Task: estimate the GGA-PBEsol result for hcp Re (P63/mmc).
Answer: average volume per atom 15 Å³/atom
Measurements on it find a volume of 14.71 Å³/atom (diffraction).

Q: What does LDA give for ScGa3O6 (R3)?
A: The calculated E_gap is 3.3 eV.